First-principles data

r2SCAN+rVV10 predicts that MgCN₂ [R-3m] has a volume per atom of 10.8 Å^3/atom.
PBEsol predicts that Al₃P₂As [I-4m2] (1 GPa) has a volume per atom of 21.0 Å^3/atom.
r2SCAN+SOC gives MoVN [P4/nmm] a volume per atom of 11.0 Å^3/atom.
PET-OMAD-S+D3(BJ) (machine-learned potential) predicts that Ga₂TeSe [P-6m2] (uniaxial [11-20] strain of -2.4%) has a volume per atom of 25.0 Å^3/atom.
Experiment gives BaGeF6 (R-3m) a volume of 13.63 Å³/atom (diffraction). HSE06 predicts that BaGeF₆ [R-3m] has a volume per atom of 14.1 Å^3/atom.
When Lu2Si2O7 (C2/m) at ambient pressure is measured, the volume is 12.51 Å³/atom (293 K, diffraction). PBEsol gives beta-Lu₂Si₂O₇ (16 GPa) a volume per atom of 11.3 Å^3/atom.
r2SCAN predicts that Bi₃YO₄Se₂ [Amm2] (biaxially strained by -0.5% in the (001) plane) has a volume per atom of 18.2 Å^3/atom.
PET-OMat-S (machine-learned potential) predicts that In4N3As [P3m1] has a volume per atom of 18.9 Å^3/atom.
GFN1-xTB (tight binding) predicts that Ti₄MoC₅ [I4/m] has a volume per atom of 9.9 Å^3/atom.
Stillinger-Weber (force field) gives HgCd₇Te₈ [P3m1] a volume per atom of 33.9 Å^3/atom.
When HfPdGa (P-62c) is measured, the volume is 16.99 Å³/atom (293 K, diffraction). r2SCAN+SOC predicts that HfPdGa [P-6m2] has a volume per atom of 17.0 Å^3/atom.
In the lab, CdS (F-43m) shows a volume of 24.81 Å³/atom (diffraction). r2SCAN+rVV10 predicts that hawleyite (CdS) has a volume per atom of 25.0 Å^3/atom.
PBEsol gives AgRuMo [I4mm] a volume per atom of 15.4 Å^3/atom.
PBEsol gives Cu₂GeS₃ [Imm2] (uniaxial [001] strain of +2.4%) a volume per atom of 18.0 Å^3/atom.
PBEsol predicts that GaAg₂Sr [R-3m] (uniaxial [1-100] strain of -0.8%) has a volume per atom of 23.6 Å^3/atom.
MACE-MPA-0 (machine-learned potential) gives NiW₃Ta₂ [R-3m] a volume per atom of 16.3 Å^3/atom.
PBEsol predicts that Ti₄SiN₃ [R-3m] has a volume per atom of 10.8 Å^3/atom.
LDA gives CaMg5P4 [P-3m1] a volume per atom of 19.6 Å^3/atom.
r2SCAN+SOC predicts that Ga₄N₃As [P3m1] (uniaxial [1-100] strain of -1.5%) has a volume per atom of 13.7 Å^3/atom.
SevenNet-l3i5 (machine-learned potential) predicts that Ga₇P₃As₃Sb [R3m] has a volume per atom of 23.2 Å^3/atom.
PET-OMat-S (machine-learned potential) gives Pb₄SSe₂Te [Cmmm] a volume per atom of 30.5 Å^3/atom.
HSE06 predicts that HgMnCl₂ [C2/m] (biaxially strained by +2.4% in the (010) plane) (remark: doubtful: it relaxed to a cell whose proportions differ from the given one's by over 8%) has a volume per atom of 32.8 Å^3/atom.
HSE06 gives AsGaO₂S [P4mm] a volume per atom of 14.1 Å^3/atom.
PBEsol+D3(BJ) gives LuSbCl₆ [C2] a volume per atom of 25.9 Å^3/atom.